Q: What does AK13 give for trigonal ZnGeTeO6 (space group P312)?
A: The mean electronic dielectric constant ε_∞ is 3.658, the zero-frequency electronic refractive index (directional average) is 1.913 and the birefringence Δn (n_e − n_o) is -0.166.

Q: What does HSE12s give for monoclinic TaVGe4 (space group C2/m)?
A: The V/N is 15 Å^3/atom.

Q: What does r2SCAN give for rhombohedral lead hafnate (PbHfO3) (space group R3m)?
A: The lattice parameter a is 5.834 Å, the c lattice constant is 7.239 Å, the ρ is 10.13 g/cm^3 and the average nearest-neighbor distance is 2.111 Å.

Task: estimate the r2SCAN result for tetragonal CuIrMg4 (space group I422).
Answer: V/N 18 Å^3/atom

Q: What does PBEsol give for monoclinic PtMn2Mo (space group C2/m)?
A: The calculated band-gap energy is 0.0 eV.

Q: What does r2SCAN give for tetragonal TiSiC2 (space group P-4m2) (+2% strain applied along the [001] axis)?
A: The mean transverse normal strain is -0.614 %.

Task: estimate the PBEsol result for tetragonal Ga2Co (space group P4/mmm).
Answer: polycrystalline transverse sound velocity 3.096 km/s and Debye temperature from elastic wave velocities 420.8 K

Task: estimate the PET-MAD-S 1.6+D3(BJ) (machine-learned potential) result for orthorhombic AlGaP2 (space group Pmc2_1).
Answer: lattice thermal conductivity (κ_xx + κ_yy + κ_zz)/3 at 300 K 46.44 W/m·K and mean phonon thermal conductivity κ_ph at 300 K, excluding phonon-isotope scattering 47.65 W/m·K

Task: estimate the OFR2 result for NbNi5 (space group F-43m) (at 6 GPa).
Answer: average DOS within approximately ±0.2 eV of the Fermi level 0.722 states/eV per atom

Task: estimate the HSE06 result for cubic GaAgLaCa (space group F-43m).
Answer: calculated band-gap energy 0.0 eV

Task: estimate the mBEEF result for tetragonal silver hexafluorotantalate (AgTaF6) (space group P4_2/mcm).
Answer: V/N 15 Å^3/atom
In the lab, AgTaF6 (P42/mcm) shows a volume of 14.98 Å³/atom (diffraction).

Task: estimate the HISS result for tetragonal Cd4SeTe3 (space group P-4m2).
Answer: calculated band-gap energy 1.7 eV